Simulation summary

| Compound | Symmetry | Method | Remark | V/N [Å3/atom] | lab value |
|---|---|---|---|---|---|
| Bi2I4O13 | P212121 | RPBE | it relaxed far from the starting structure | 20 | volume = 15.62 Å³/atom (163 K, diffraction) |